Calculated properties

crystal  space group  system  expt.  theory  result
InB4Sb5  Imm2  -  -  PET-OMat-S (machine-learned potential)  elastic Debye temperature 347.4 K
Co₂Ti₅Ta  P4̄m2, tetragonal  -  -  HSE06  lowest optical phonon at the zone centre (negative if imaginary) -81.76 cm⁻¹
GaBN₂  P3m1, trigonal  -1% biaxial strain in the (0001) plane  -  HSE06  mean electron mass 0.40 electron masses
B2 PtTi  Pm3̄m, cubic  -  volume 16.26 Å³/atom (diffraction)  MEAM (force field)  volume 16 Å³ per atom
RhGe2  Fm-3m  -  -  rSCAN  energy of formation -0.3 eV per atom
InPTe  C2/m, monoclinic  -  -  rev-vdW-DF2  volume 28 Å³ per atom
Bi₃InSTe₅  Cm, monoclinic  -  -  DD-r²SCANH  theoretical band gap 1.4 eV
NiLuC₂  P4/nmm, tetragonal  on the lattice of ScNiC2  -  HSE06  density of states within about 0.2 eV of the Fermi level 0.272 states/eV per atom